First-principles data

[DFT (r2SCAN)] Al6P5As (#115): volume per atom = 20.9 A^3/atom
[hybrid DFT (HSE06)] Mg3HgS4 (#65): volume per atom = 18.5 A^3/atom
[BEEF-vdW] CaZrB4 (#191): volume per atom = 11.2 A^3/atom
[r²SCAN+D4] α-silver gallium oxide, uniaxial strain ε = -2% along [0001]: volume per atom = 11.8 A^3/atom; vs experiment: unstrained AgGaO2 (Pna21): volume = 13.59 Å³/atom (293 K, diffraction)